Simulation summary

Si4CGe3 (I-42m), (100) surface, 7.9 Å film / r2SCAN+SOC / ionization potential: 4.90 eV
6H-silicon carbide (P6₃mc), selenium replacing silicon (SeSi) (site 3 of 3), 1 in 24 / LDA / calculated widest gap near the Fermi level: 0.418 eV / calculated gap between filled and empty levels: 0.000 eV [measured: undoped SiC (6H, P63mc): band gap 2.9 eV]
Ca₂Pt₂Sn (Immm) / r2SCAN / formation energy: -1.00 eV/atom
B20 RuGe / HSE06 / calculated widest gap near the Fermi level: 0.626 eV / calculated gap between filled and empty levels: 0.626 eV [measured: band gap 0.15 eV (B20 cubic, ceramic, electrical resistivity)]
ordered Zr₀.₅Ti₀.₅Si₀.₅Ge₀.₅(010) surface (Pm), 16.6 Å film / r2SCAN / mean distance to the nearest neighbour: 2.561 Å / distance between the film's outermost nuclei: 15.14 Å / shortest distance between two atoms: 2.450 Å
Ti6ZnBi (P-6m2), Ag substituting for Bi, 1 in 6 / r2SCAN / lattice constant a: 5.808 Å / lattice constant c: 4.731 Å / mean distance from the doped site to its 12 nearest neighbours: 2.874 Å / change in volume per atom: -0.819 %
Rb₂NiAs₂ (Cmcm), neutral rubidium vacancy (VRb) (16-fold site), 30-atom cell / PBEsol / net spin moment of the cell: 1 μB / largest spin moment on one atom: 0.216 μB
V₂Ir₃Al (P4/mmm), indium replacing aluminum (In_Al), 1 in 4 / BEEF-vdW / substitution energy: 2.49 eV
Cd₂ZnO₃ (Imm2), gallium replacing cadmium (GaCd), 1 in 10 / r2SCAN+SOC / calculated widest gap near the Fermi level: 0.266 eV / calculated gap between filled and empty levels: 0.000 eV
ordered SnSe₀.₇₅S₁.₂₅, 2D sheet / PBEsol (remark: doubtful) / ionization potential: 6.21 eV
BaPt₂CuGa₄(101̄0) surface (R3̄m), 3.7 Å film / HSE06 (remark: doubtful: it includes the strain energy of another functional's geometry) / surface energy: 0.99 J/m2
ordered ScTa₀.₅Nb₀.₅O₄ (P2) / BEEF-vdW / onset of strong absorption (10 per μm): 3.864 eV / reflectance at 589 nm: 17.66 % / refractive index at 589 nm: 2.449 / extinction coefficient at 589 nm: 0.000 / refractive index at 193 nm: 1.840 / extinction coefficient at 193 nm: 1.582
Ti₃Ir₄In (P4/mmm) / r2SCAN+SOC / density of states within about 0.4 eV of the Fermi level: 0.592 states/eV per atom
PdAsO4 (I41md) / r2SCAN / lattice constant a: 6.513 Å / lattice constant c: 5.957 Å
Bi₂SeO₆ (Ccce) / SevenNet-0 (machine-learned potential) / bulk modulus: 100 GPa
Zr₄NiGa (I422) / PBEsol (remark: without LO-TO splitting) / highest zone-center phonon: 249 cm-1